{"compound": "O6Pb2SnZr", "space_group": "P4/mmm, No. 123", "method": "PBE", "effective mass of electrons [m_e]": 0.28}
{"compound": "ClCsCuI", "space_group": "P4/mmm, No. 123", "method": "PBEsol", "effective mass of electrons [m_e]": 0.31}
{"compound": "cadmium(II) chloride (CdCl2)", "space_group": "P42/mnm, No. 136", "method": "PBE", "effective mass of electrons [m_e]": 0.30}
{"compound": "CrMoN5W3", "space_group": "P3m1, No. 156", "system": "ε_[0001] = -0.5%, uniaxial", "method": "SevenNet-l3i5 (machine-learned potential)", "volume per atom [Å³ per atom]": 10.1}
{"compound": "tricadmium silicate (Cd3SiO5)", "space_group": "P4/nmm, No. 129", "method": "PBE+D3", "remark": "doubtful", "harmonic average of the effective mass of holes over crystal directions [m_e]": 1.135}
{"compound": "O8Si3Sn", "space_group": "C2/m, No. 12", "method": "r2SCAN", "calculated minimum direct band gap [eV]": 3.810}
{"compound": "BCuSe2", "space_group": "P3m1, No. 156", "method": "PBEsol", "N(E) within ~0.2 eV of EF [states/eV per atom]": 0.263, "mean Fermi velocity ⟨vF⟩ [10⁵ m/s]": 3.604}
{"compound": "zinc-blende aluminum arsenide", "space_group": "F-43m, No. 216", "method": "PBE+D3(BJ)", "mean high-frequency relative permittivity": 9.379, "experiment": "electronic permittivity 8.16"}
{"compound": "ReS4Zr", "space_group": "P-6m2, No. 187", "system": "(0001) biaxial strain, ε = -0.5%", "method": "vdW-DF", "N(E) within ~0.2 eV of EF [states/eV per atom]": 0.544}
{"compound": "O4SiSn", "space_group": "R-3m, No. 166", "method": "SCAN", "calculated minimum direct band gap [eV]": 2.145}
{"compound": "MoReS8W2", "space_group": "Imm2, No. 44", "system": "ε_[100] = -3.6%, uniaxial", "method": "GFN1-xTB (tight binding)", "remark": "doubtful: it relaxed to a cell whose proportions differ from the given one's by over 8%", "volume per atom [Å³ per atom]": 16.9}
{"compound": "H2PRb5", "space_group": "P4/mmm, No. 123", "method": "PBE+D3(BJ)", "minimum optical phonon frequency ω_min at the Γ point (imaginary modes negative) [1/cm]": 36.36}
{"compound": "Al3C5Zr3", "space_group": "P63/mmc, No. 194", "method": "PET-OMat-S (machine-learned potential)", "volume per atom [Å³ per atom]": 12.3}
{"compound": "hexagonal boron nitride", "system": "ε_[11-20] = +1.6%, uniaxial", "method": "GW (G0W0@PBE)", "calculated VBM–CBM gap [eV]": 5.00, "experiment": "unstrained BN (hexagonal, P63/mmc): band gap 6.4 eV (approximate)"}
{"compound": "Ge3Ti2Zr3", "space_group": "P63/mcm, No. 193", "method": "PET-OMat-S (machine-learned potential)", "volume per atom [Å³ per atom]": 18.3}
{"compound": "AgBiCl4", "system": "nanosheet, +2% uniaxial strain along the shortest lattice vector", "method": "PBE", "remark": "doubtful", "harmonic average of the effective mass of holes over crystal directions [m_e]": 1.668}
{"compound": "N2NbTa", "space_group": "P-6, No. 174", "system": "(0001) biaxial strain, ε = -1.5%", "method": "PBEsol", "unit-cell edge length a [Å]": 5.111, "c [Å]": 5.834, "ρ [g/cm3]": 11.39, "mean nearest-neighbour distance [Å]": 2.058, "d_min(Nb–first shell) [Å]": 2.021, "largest Nb–ligand distance in the first coordination shell [Å]": 2.154}
{"compound": "W2MoO9", "space_group": "Cmmm", "system": "-4.5% biaxial strain in the (010) plane, other dimensions held", "method": "HSE06@PBE", "calculated minimum direct band gap [eV]": 2.616}
{"compound": "ScGaO3", "space_group": "C2/m", "method": "SevenNet-0+D3(BJ) (machine-learned potential)", "enthalpy of formation [eV atom⁻¹]": -2.81}
{"compound": "CaGeMgSe3", "space_group": "P-6, No. 174", "method": "HSEsol", "calculated VBM–CBM gap [eV]": 0.00}
{"compound": "W2Ni2CS", "space_group": "Pmn21", "method": "r2SCAN", "remark": "doubtful: it includes the strain energy of another functional's geometry", "enthalpy of formation [eV atom⁻¹]": 0.23}
{"compound": "CoMgNi", "space_group": "Amm2, No. 38", "method": "PBE", "total magnetic moment per atom [Bohr magnetons per atom]": 0.55}
{"compound": "Cu5Lu", "space_group": "F-43m, No. 216", "system": "(001) biaxial strain, ε = +2%", "method": "PET-OMAD-S (machine-learned potential)", "volume per atom [Å³ per atom]": 13.9}
{"compound": "SSeW", "system": "nanosheet", "method": "RPBE", "remark": "without LO-TO splitting", "highest-frequency Γ mode without LO–TO splitting [1/cm]": 397}
{"compound": "Br4CuGa", "space_group": "P2/m, No. 10", "method": "PET-OMAD-S+D3(BJ) (machine-learned potential)", "remark": "without LO-TO splitting", "highest-frequency Γ mode without LO–TO splitting [1/cm]": 227}
{"compound": "Mo2O11SbTa", "space_group": "R3m, No. 160", "method": "PBE", "remark": "doubtful", "effective mass of electrons [m_e]": 1.50}
{"compound": "CoFeNi", "space_group": "P2/m, No. 10", "system": "ε_[001] = +1.6%, uniaxial", "method": "MACE-MPA-0 (machine-learned potential)", "E(ε) − E(0) [meV per atom]": 2.535, "uniaxial stress (+ tensile, − compressive) [GPa]": 4.453}
{"compound": "ReSSe", "space_group": "P-6m2, No. 187", "method": "PBE+D3(BJ)", "N(E) within ~0.2 eV of EF [states/eV per atom]": 0.870, "Hill shear modulus [GPa]": 28.81, "E_VRH [GPa]": 68.86, "elastic constant C11 [GPa]": 80.09, "elastic constant C12 [GPa]": -0.45, "elastic constant C13 [GPa]": 27.54}
{"compound": "In2GaAl3N6", "space_group": "Cm", "system": "-2.25% biaxial strain in the (001) plane, other dimensions held", "method": "PBEsol", "calculated VBM–CBM gap [eV]": 1.83}
{"compound": "O6Pb2ScTa", "space_group": "Amm2, No. 38", "system": "(001) biaxial strain, ε = +2%", "method": "PBE", "remark": "without LO-TO splitting", "highest-frequency Γ mode without LO–TO splitting [1/cm]": 676, "experiment": "unstrained O6Pb2ScTa (Fm-3m): highest zone-centre phonon 830 cm⁻¹ (Raman scattering)"}
{"compound": "LiNaS2", "space_group": "P-6m2, No. 187", "method": "PBE+D4", "remark": "doubtful: it includes the strain energy of another functional's geometry", "enthalpy of formation [eV atom⁻¹]": -0.95}
{"compound": "As6Ga7P", "space_group": "R3m, No. 160", "system": "(0001) biaxial strain, ε = -2.4%", "method": "PBE+D3(BJ)", "effective mass of electrons [m_e]": 0.04}